Ag1 Li4 Na3 Se4 (P-43m) / GGA-PBE / harmonic average of the effective mass of holes over crystal directions: 0.592 mₑ / G_H: 12.67 GPa / Young's modulus (Voigt–Reuss–Hill average): 33.54 GPa / highest Γ-point phonon frequency of the simulation cell: 317.7 cm^-1 / enthalpy of mixing ΔH_mix from the F-43m end members NaLiSe and AgLiSe: 6.402 meV/atom
indium(III) telluride (R-3m) / PBE+D3(BJ) / average DOS within approximately ±0.4 eV of the Fermi level: 0.331 states/eV per atom
Co1 Fe3 (P4/mmm), (110)-oriented surface, 7.9 Å film / GGA-PBE / average DOS within approximately ±0.2 eV of the Fermi level: 0.796 states/eV per atom / spin polarization near the Fermi level: -32.81 % / largest atomic spin magnetic moment: 2.694 μ_B
InBr (Cmcm), sheet, 1 layer / rev-vdW-DF2 / average nearest-neighbor distance: 3.016 Å / vertical height h between the lowest and highest atoms: 3.568 Å / a: 4.562 Å
CoNiRu (Imm2), (010) surface, 5.3 Å film / GGA-PBEsol / average nearest-neighbor distance: 2.438 Å / slab thickness between the outermost nuclei: 3.447 Å / minimum distance between any two atoms: 2.413 Å
Bi3 S6 Sb5 Se6, atomically thin sheet / rVV10 (remark: doubtful) / ionisation energy: 5.43 eV
GaNbO4 (C2/m) / GGA-PBEsol / volume per atom: 12.4 A^3/atom; vs experiment: GaNbO4 (C2): volume = 12.59 Å³/atom (diffraction)
Bi2Te3, Sb substituting for Te (6-fold site) in a sheet, 1 in 21 / HSE / electron affinity: 5.43 eV
AlBN2 (Cm), (010) surface, 6.7 Å film / GGA-PBEsol / average nearest-neighbor distance: 1.560 Å / slab thickness between the outermost nuclei: 5.799 Å / minimum distance between any two atoms: 1.341 Å
Bi2 S1 Se1 Te1 (R3m), atomically thin sheet, 1 layer / PBE+D3(BJ) / cleavage energy: 0.43 J/m²
zinc-blende SiGe (F-43m), (110) surface, 3.9 Å film, hydrogen-capped / r²SCAN / electron affinity: 2.70 eV
Pb3As2O8 (C2) / GGA-PBEsol / volume per atom: 15.2 A^3/atom; vs experiment: Pb3As2O8 (P21/c): volume = 15.04 Å³/atom (diffraction)
Zr2Ge2PCl (P4mm), neutral Cl-on-Ge antisite, 24-atom cell / GGA-PBE / average nearest-neighbor outward relaxation at the defect site: 0.078 Å / max. displacement of host atoms: 0.161 Å
Ir3 Li1 (Imm2) / GGA-PBEsol / a: 2.668 Å / b-axis length: 8.681 Å / cell length c: 4.654 Å; vs experiment: a = 2.673, b = 8.695, c = 4.67 Å (diffraction, on the paper's own axes)
Ru2 V1 Y1 (P4/mmm), (110)-oriented surface, 6.5 Å film / GGA-PBEsol / average nearest-neighbor distance: 2.568 Å / slab thickness between the outermost nuclei: 5.240 Å / minimum distance between any two atoms: 2.431 Å
NbSnS3Se (P3m1), neutral Nb interstitial, 24-atom cell / PBE+D3(BJ) / max. displacement of host atoms: 0.229 Å
D011 nickel trialuminide, (010)-oriented surface, 3.7 Å film / GGA-PBEsol / surface energy γ: 1.85 J/m²
PbPSe3 (P21/c), S substituting for Se (site 1 of 3), 1 in 24 / HSE06@PBE / calculated widest DOS gap near the Fermi level E_F: 2.372 eV / calculated HOMO-LUMO gap: 2.372 eV; vs experiment: undoped PbPSe3 (P21/c): band gap = 1.88 eV
Mg1 O2 Zn1 (Cm) / LDA / calculated E_g: 1.79 eV; vs experiment: Mg1 O2 Zn1 (alloy, P63mc): band gap = 4.5 eV (film)
NbWV2O8 (Cmm2), neutral Nb-on-V antisite (site 2 of 2), 24-atom cell, from the pure elements / GGA-PBE (remark: doubtful: it includes the strain energy of another functional's geometry) / formation energy: 0.38 eV
RuIrGe2 (Pmn21), (010) surface, 11.8 Å film / GGA-PBEsol / average DOS within approximately ±0.2 eV of the Fermi level: 0.567 states/eV per atom
Ir3 Se4 Te4 (P-1), neutral point defect Se_{i}, 33-atom cell, from the pure elements / PET-OMAD-S (machine-learned potential) / formation energy: 2.68 eV
InGa2PSb2 (Imm2), (010) surface, 8.6 Å film / WC / electron affinity: 4.33 eV
B1 lithium chloride, point defect Zn_{Li}, 1 in 27 / r²SCAN / M_tot per cell: 1 μ_B / largest atomic spin magnetic moment: 0.408 μ_B